First-principles data

When Al2NAs [Cm] is calculated with WC (remark: doubtful: it includes the strain energy of another functional's geometry), the formation energy is -0.62 eV/atom. When a free-standing 2D crystal of TiSTe (on the lattice of HfSTe) is calculated with r²SCAN (remark: doubtful), the ionization potential is 5.19 eV. When BaTiO3 (P4mm) is measured, the band gap is 3.3 eV (n-type). We ran GW (G0W0@LDA) on rhombohedral barium titanium oxide [R3m] and found that its calculated energy gap is 4.34 eV. We ran HSE06 on ZrHfSc4Ba2O12 [Pm] (at 16 GPa) and found that its calculated energy gap is 5.16 eV. We ran MACE-MPA-0 (machine-learned potential) on Zn3Hf [I4/mmm] and found that its G_H is 49.40 GPa, its polycrystalline Young's modulus (Hill) is 127.7 GPa, its C11 is 164.9 GPa, its C12 is 86.79 GPa, its C13 is 81.51 GPa and its C33 is 114.7 GPa. We ran PBE on Ni4Ti4GeSi3 [Pm] (at 16 GPa) and found that its density of states within about 0.4 eV of the Fermi energy is 0.469 states/eV per atom. When SrCl2 (Fm-3m) is measured, the band gap is 7.5 eV (Cl K and L2). We ran PBE on cubic strontium chloride and found that its calculated minimum direct energy gap is 5.518 eV. When Cd2ZnTe3 [I-4m2] is calculated with r²SCAN, the C33 is 58.72 GPa, the C44 is 22.93 GPa, the VRH Poisson's ratio is 0.325, the longitudinal sound velocity v_l (polycrystalline) is 3.406 km s⁻¹, the S-wave velocity of the polycrystalline material is 1.734 km s⁻¹ and the Θ_D (elastic) is 180.9 K. When rock-salt ScN [Fm-3m] is calculated with PBE, the density of states within about 0.2 eV of the Fermi energy is 0.019 states/eV per atom. As measured, unstrained MgTe (P63mc) has a volume of 32.42 Å³/atom (diffraction). When wurtzite magnesium telluride [P63mc] (+2.4% biaxial strain in the (0001) plane) is calculated with PBE, the volume per atom is 35.3 Å3/atom. We ran SevenNet-l3i5 (machine-learned potential) on TaTiBa2O6 [P4/mmm] and found that its volume per atom is 13.7 Å3/atom. When HfPtSi [Pnma] (+2% biaxial strain in the (001) plane) is calculated with PBEsol, the d_max from Hf to its first coordination shell is 3.491 Å and the lattice strain perpendicular to the (001) planes is -1.359 %. When SnTaSe4 [P-3m1] (+3% biaxial strain in the (0001) plane) is calculated with PBE+D3(BJ), the volume per atom is 24.3 Å3/atom. We ran PBEsol on SnGe7 [P3m1] (-1.5% biaxial strain in the (0001) plane) and found that its volume per atom is 23.7 Å3/atom. When ZnCoO2 [Cm] (-1% biaxial strain in the (001) plane) is calculated with BLYP, the volume per atom is 12.5 Å3/atom. We ran LDA on TiHf2S6 [C2/m] (+1% biaxial strain in the (001) plane) and found that its strain energy is 2.235 meV atom⁻¹ and its mean biaxial stress (tension positive) is 1.805 GPa. When BiTaSe4 [Cmmm] is calculated with MACE-MPA-0 (machine-learned potential), the formation energy is -0.38 eV/atom. We ran PBEsol on CdHg2Zn2S5 [Imm2] and found that its formation energy is -0.57 eV/atom. When L10 PdPt (-1.5% biaxial strain in the (001) plane, other dimensions held) is calculated with vdW-DF-C09, the density of states within about 0.2 eV of the Fermi energy is 1.736 states/eV per atom, the strain energy is 11.35 meV atom⁻¹ and the mean biaxial stress (tension positive) is -8.745 GPa. We ran HSE06 on Al4SbPS3 [P-6m2] (on the lattice of Al4AsPS3) (remark: doubtful: the step to a band edge, which was taken from another method's bands, may not hold here) and found that its calculated energy gap is 0.00 eV. We ran WC on PbCdS2 [P4/mmm] (at 4 GPa) and found that its calculated energy gap is 0.00 eV. When BeO (bromellite, P63mc) is measured, the highest zone-centre phonon is 1097 cm⁻¹ (Raman). We ran PET-MAD-S 1.6 (machine-learned potential) on BeO [F-43m] (remark: without LO-TO splitting) and found that its highest Γ-point phonon frequency is 735 1/cm. When NiSi2 [Fm-3m] (-3% uniaxial strain along [001], other dimensions held) is calculated with GFN1-xTB (tight binding), the lowest zone-centre optic mode frequency (negative when imaginary) is 186.3 1/cm. When HfSiO4 (I41/amd) is measured, the volume is 10.73 Å³/atom (diffraction). When hafnium orthosilicate (HfSiO4) [P21] is calculated with PBEsol, the volume per atom is 10.2 Å3/atom. We ran PBE on Sr3LiSbO6 [R-3c] and found that its G_H is 46.51 GPa, its polycrystalline Young's modulus (Hill) is 118.4 GPa, its C11 is 157.4 GPa, its C12 is 67.62 GPa and its C13 is 39.65 GPa. We ran HSE06@PBE on AlGa2InO6 [Cm] (+1.5% biaxial strain in the (001) plane, other dimensions held) and found that its calculated minimum direct energy gap is 3.937 eV. We ran RPBE on AlRuMnTa [F-43m] and found that its volume per atom is 14.4 Å3/atom. We ran PBEsol on HfTiNb2N4 [P2/m] (-1% uniaxial strain along [001]) and found that its volume per atom is 10.4 Å3/atom. We ran PBEsol on L12 InLa3 (remark: without LO-TO splitting) and found that its highest Γ-point phonon frequency is 114 1/cm. When As3Sb [Pm] (at 1 GPa) is calculated with PBEsol, the volume per atom is 22.8 Å3/atom. When Cu2InGaS4 [I-4] (-0.5% biaxial strain in the (001) plane) is calculated with PBE, the lattice strain perpendicular to the (001) planes is 0.595 %. We ran r²SCAN on NiCoMn [P3m1] (+3% biaxial strain in the (0001) plane, other dimensions held) (remark: doubtful) and found that its net magnetization is 1.91 μB per atom.